cotunnite-type lead fluoride; r2SCAN+rVV10; atomic volume: 15.6 Å^3/atom; vs measured: volume 16.01 Å³/atom (diffraction)
cubic cesium lead fluoride (space group Pm-3m); r2SCAN+rVV10; atomic volume: 22.1 Å^3/atom; vs measured: volume 22.12 Å³/atom (diffraction)
antiperovskite Ti3InC; r²SCAN; atomic volume: 15.2 Å^3/atom
tetragonal K2(BH4)Cl (space group P-4m2); r2SCAN+rVV10; atomic volume: 16.4 Å^3/atom
rhombohedral Li2ZnGa2 (space group R-3m); r²SCAN; atomic volume: 15.0 Å^3/atom
rhombohedral Na2Li2Cu4S5 (space group R-3m); r2SCAN+rVV10; atomic volume: 16.6 Å^3/atom
cubic Y2RhIn (space group Fm-3m); r²SCAN; atomic volume: 23.2 Å^3/atom
monoclinic CsKCd3O4 (space group Cm); r²SCAN; atomic volume: 19.0 Å^3/atom
triclinic thallium tricyanomethanide (TlC4N3) (space group P-1); r²SCAN; atomic volume: 18.9 Å^3/atom
LiAg2AlF6 (space group Fm-3m); r²SCAN; atomic volume: 11.1 Å^3/atom
Sc3Ru2Ge3 (space group Cmcm); GGA-PBEsol; atomic volume: 17.3 Å^3/atom
cubic ordered Cs0.5Rb0.5Sn2 (space group F-43m); r²SCAN; atomic volume: 33.8 Å^3/atom
monoclinic CsP2 (space group P21/m); r2SCAN+rVV10; atomic volume: 36.4 Å^3/atom
monoclinic Sc2Sn3S7 (space group C2/m); r2SCAN+rVV10; atomic volume: 25.1 Å^3/atom
orthorhombic sodium monouranate (Na2UO4) (space group Cmmm); r²SCAN; atomic volume: 16.1 Å^3/atom; vs measured: Na2UO4 (Pccn): volume 14.49 Å³/atom (diffraction)
orthorhombic LiCa3Ag2P3 (space group Amm2); r²SCAN; atomic volume: 19.6 Å^3/atom